Calculated properties

We ran revPBE on NiSi2 in Fm-3m and found that its DOS within ~0.2 eV of EF is 0.299 states/eV per atom and its average Fermi velocity is 6.956 10⁵ m/s.
When Al substituting for Cd in CdZnSn2O6 in R3 (1 in 4) is calculated with PET-OMat-S (machine-learned potential), the substitution energy E_sub is -2.94 eV.
When a (001) film of TiSi2 (about 7 Å thick, with V for the outermost Si) is calculated with GGA-PBEsol, the ⟨dNN⟩ is 2.511 Å, the thickness t measured between outermost atomic centres is 5.704 Å and the shortest interatomic distance between a substituted site and the remainder of the film is 2.508 Å.
We ran GGA-PBE on the (110) HgTe surface in F-43m, No. 216 (7.1 Å thick film) and found that its ⟨dNN⟩ is 2.828 Å, its film thickness (nucleus to nucleus) is 5.059 Å and its shortest interatomic contact is 2.816 Å.
When Fe2ZnO4 in I41/amd, No. 141 is calculated with GGA-PBEsol, the maximum site-projected spin moment is 3.728 μB. When Fe2ZnO4 (spinel, Fd-3m) is measured, the ordered moment is 4 μB (for Fe, extrapolated to 0 K).
We ran GGA-PBEsol on a gallium dopant on an aluminum site (GaAl) (site 1 of 2) in Al2In5P7 in Cm, No. 8 (1 out of 6) and found that its substitution energy E_sub is 0.40 eV.
We ran MACE-MPA-0 (machine-learned potential) on FePtGeSi in P21 and found that its average volume per atom is 14.0 Å³ per atom.
When the (010) Ta2O5 surface in Cmmm, No. 65 (6.5 Å thick film) is calculated with SCAN, the valence band maximum below the vacuum level is 5.91 eV.
We ran GGA-PBEsol on Mo2TaN3 in R32, No. 155 and found that its DOS within ~0.4 eV of EF is 0.483 states/eV per atom, its G_Hill is 204.7 GPa, its Hill-averaged Young's modulus is 518.7 GPa, its highest Γ-point phonon frequency of the simulation cell is 559.4 cm⁻¹, its enthalpy of mixing ΔH_mix from the P-6m2 end members MoN and TaN is -0.515 meV atom⁻¹ and its Poisson's ratio (Voigt–Reuss–Hill average) is 0.267.
When Al2Ti in Cmmm, No. 65 is calculated with GGA-PBEsol, the DOS within ~0.2 eV of EF is 0.436 states/eV per atom.
We ran GGA-PBEsol on a 2D sheet of ordered Sb2S1.5Se0.5Te (remark: doubtful) and found that its E_vac − E_CBM is 4.57 eV.
We ran GGA-PBEsol on a neutral vanadium vacancy defect (Va_V) in scheelite-type VLuO4 (24-atom host supercell) and found that its theoretical maximum gap around the Fermi energy is 1.174 eV and its theoretical electronic gap between occupied and empty levels is 0.000 eV. In the lab, undoped VLuO4 (I41/amd) shows a band gap of 3.79 eV (normal-incidence reflectance maximum).
When a slab model of the (001) surface of SrS (approximately 9 Å thick, with Ba on the outermost Sr sites) is calculated with LDA, the ⟨dNN⟩ is 2.954 Å, the thickness t measured between outermost atomic centres is 6.147 Å and the shortest interatomic distance between a substituted site and the remainder of the film is 2.957 Å.
When the (100) CaBa2B2O6 surface in C2/m, No. 12 (12.6 Å thick film) is calculated with GGA-PBEsol, the valence band maximum below the vacuum level is 4.04 eV.
When Ag substituting for Zn in ZnSnO3 in R32 (25% Ag) is calculated with PBE+D3(BJ), the theoretical electronic gap between occupied and empty levels is 0.000 eV.
When the (11-20) ordered Ga0.5Al0.5P surface in R3m, No. 160 (7.7 Å thick film) is calculated with GGA-PBEsol, the valence band maximum below the vacuum level is 5.59 eV.
We ran TPSS on the (100) CsCNS surface in Pnma, No. 62 (4.1 Å thick film) and found that its theoretical lowest direct band-gap energy E_dir is 4.486 eV.
When the (10-10) wurtzite InP surface in P63mc, No. 186 (14.2 Å thick film) is calculated with GGA-PBE, the theoretical lowest direct band-gap energy E_dir is 1.202 eV. Experiment gives InP (P63mc) a band gap of 1.42 eV (nanostructure, 300 K, photoluminescence).
We ran GGA-PBE on the (110) Al2YN3 surface in Cmc21, No. 36 (15.0 Å thick film) and found that its E_vac − E_CBM is 1.50 eV.
When a 2D sheet of 1T-SnSe2 in P-3m1, No. 164 (1 layer thick) is calculated with PET-OMat-S+D3(BJ) (machine-learned potential), the cleavage energy is 0.36 J/m^2.
We ran rSCAN on Zr4Co4BiSb3 in P-43m (remark: doubtful: it includes the strain energy of another functional's geometry) and found that its enthalpy of mixing ΔH_mix from the F-43m end members ZrCoBi and ZrCoSb is 2.587 meV atom⁻¹.
We ran GGA-PBEsol on a neutral Pb vacancy in Li3Pb in Fm-3m (32-atom cell) and found that its DOS within ~0.4 eV of EF is 0.334 states/eV per atom.
When the (010) ordered MoGe0.5Si1.5 surface in Amm2, No. 38 (9.1 Å thick film) is calculated with PET-MAD-S 1.6 (machine-learned potential), the specific surface energy is 2.00 J/m^2.
When a sheet of Mo2S3Se in Cm (2 layers) is calculated with GLLB-SC, the directionally averaged hole effective mass (harmonic mean) is 1.263 m0.
We ran WC on a silver dopant on a lithium site (AgLi) (13-fold site) in Li2Si in R-3m, No. 166 (25% Ag-doped) and found that its DOS within ~0.4 eV of EF is 0.199 states/eV per atom.
We ran GGA-PBE on the (010) VO2 surface in Pnma, No. 62 (3.9 Å thick film) and found that its electron work function is 4.99 eV. In experiments on VO2 (P21/c), the work function is 4.81 eV.
When neutral hydrogen in an interstitial position (H_i) in wurtzite MgTe (36-atom host supercell, Te-rich regime) is calculated with SevenNet-0 (machine-learned potential), the formation energy is 0.77 eV.
When a cadmium dopant on a gallium site (CdGa) in GaNO4 in I-4, No. 82 (1 out of 4) is calculated with GGA-PBEsol, the substitution energy E_sub is 3.21 eV.
We ran GGA-PBE on ordered In0.25Ga0.75N in P-43m, No. 215 and found that its crystallographic density Dx is 6.193 g cm⁻³, its ⟨dNN⟩ is 2.006 Å, its a-axis lattice constant is 4.671 Å, its average bond length from Ga to its 4 closest atoms is 1.988 Å and its average bond length from In to its 4 closest atoms is 2.135 Å.
We ran GGA-PBE on a zinc dopant on an indium site (ZnIn) in CuPt-ordered In0.5Al0.5P in R3m, No. 160 (1 out of 13) and found that its theoretical maximum gap around the Fermi energy is 1.361 eV and its theoretical electronic gap between occupied and empty levels is 0.000 eV. Measurements on In0.5Al0.5P (zincblende random alloy, F-43m) find a smallest direct gap of 2.6 eV (film, low-temperature optical absorption).
We ran TPSS on a neutral silicon vacancy defect (VSi) in willemite-II Si3N4 (28-atom host supercell, N-rich regime) (remark: doubtful: it includes the strain energy of another functional's geometry) and found that its formation energy is 7.65 eV.
When P substituting for Sb (site 3 of 6) in Ga7AsSb6 in Cm (1 in 18) is calculated with GGA-PBE (remark: doubtful), the DOS within ~0.4 eV of EF is 0.049 states/eV per atom.